DFT results

When the ordered Sn0.5Ge0.5 (111) surface (P21/m, no. 11) is calculated with r²SCAN, the surface energy is 0.76 J/m2.
When FeIr8 (I4/mmm, no. 139) is calculated with r²SCAN, the bulk modulus is 343 GPa.
We ran r²SCAN on C15 LaPt2 (Fd-3m) and found that its volume is 19.9 Å³/atom. In experiments on it, the volume is 19.58 Å³/atom (diffraction).
We ran G0W0 from r²SCAN on α-B2O3 (P3121) and found that its least direct gap by G0W0 from r2SCAN is 10.56 eV and its excess of the least direct gap over the band gap by G0W0 from r2SCAN is 0.26 eV.
We ran r²SCAN on ZnPdScF7 (P1, no. 1) and found that its net moment is 0.00 μB/atom.
When the Cd4TlBiAs4 (101) surface (P2/m, no. 10) is calculated with r²SCAN+rVV10, the surface energy is 0.53 J/m2.
When V2ReO7 (Pa-3) is calculated with HSE, the net moment is 0.00 μB/atom.
When Mg3Mo2O6 (C2/c, no. 15) is calculated with r²SCAN+U, the shear modulus is 96 GPa and the Young's modulus is 236 GPa.